Within r²SCAN+rVV10, ScLiK2I2Br4 [I4/m] (biaxial ε∥ = -0.75%, (110) plane) is found to have a volume per atom of 30.9 Å3/atom.
Co2SbAsS2 [P21] was studied in HSE06, where its volume per atom equals 15.3 Å3/atom.
Within WC, AgAlS2 [R-3m] (-1% biaxial strain in the (0001) plane) is found to have a volume per atom of 19.2 Å3/atom. In experiments on unstrained AgAlS2 (P3m1), the volume is 18.14 Å³/atom (diffraction).
Within r2SCAN, HgCu2SiSTe3 [Cm] is found to have a volume per atom of 25.7 Å3/atom.
Within r2SCAN, Sr4AsI5 [C2/m] is found to have a volume per atom of 42.5 Å3/atom.
Ag3CuBa2O4 [C2/m] was studied in MACE-MPA-0 (machine-learned potential), where its volume per atom equals 19.0 Å3/atom.
Sn2Pb3SeTe4 [R-3m] was studied in PBEsol0, where its volume per atom equals 31.4 Å3/atom.
Within HSE06, Cu4CaAs2 [R-3m] is found to have a volume per atom of 16.3 Å3/atom.
Within LDA, InRbSbH [P3m1] is found to have a volume per atom of 27.4 Å3/atom.
Within PBEsol, scheelite strontium tungstate (+1.6% uniaxial deformation along [110]) is found to have a volume per atom of 14.5 Å3/atom.
AlZnCuAu [F-43m] was studied in PBEsol, where its volume per atom equals 14.2 Å3/atom.
ordered In0.5Al0.5P0.25As0.75 [R3m] was studied in HSE06, where its volume per atom equals 24.9 Å3/atom.
Ni5Nb [F-43m] (under 4 GPa pressure) was studied in LDA, where its volume per atom equals 11.0 Å3/atom.
Within r2SCAN, Ca2TaN3 [C2/c] is found to have a volume per atom of 15.3 Å3/atom.
Within LDA, In2NiPd [P4/mmm] is found to have a volume per atom of 15.6 Å3/atom.
Within AM05, strontium metavanadate [C2/m] is found to have a volume per atom of 15.2 Å3/atom. As measured, SrV2O6 (Pnma) has a volume of 12.49 Å³/atom (diffraction).
Within SCAN, ruthenium aluminide [R-3m] is found to have a volume per atom of 13.1 Å3/atom. Measurements on RuAl (Pm-3m) find a volume of 13.39 Å³/atom (diffraction).
chalcopyrite zinc germanium arsenide (under 2 GPa pressure) was studied in vdW-DF3-opt2, where its volume per atom equals 22.3 Å3/atom. As measured, ZnGeAs2 (I-42d) at ambient pressure has a volume of 22.40 Å³/atom (diffraction).
Within TM, AlV3 [P4/mmm] is found to have a volume per atom of 13.7 Å3/atom.
Within mBEEF, Ba2BeN2 [I4/mmm] (+1.5% uniaxial strain along [100]) is found to have a volume per atom of 20.7 Å3/atom.
LaCuS2 [Pmma] was studied in PBEsol0, where its volume per atom equals 24.1 Å3/atom. Experimentally, LaCuS2 (P21/c) has a volume of 20.86 Å³/atom (diffraction).
Within SevenNet-0 (machine-learned potential), Pt2MnMg [Pmmm] (under 3 GPa pressure) is found to have a volume per atom of 15.5 Å3/atom.
ordered In0.5Ga0.5As0.75P0.25 [C2] was studied in r²SCAN+D3(BJ), where its volume per atom equals 24.4 Å3/atom.
Within mBEEF, Ba2TlSbO6 [I4/m] (at 12 GPa) is found to have a volume per atom of 13.9 Å3/atom.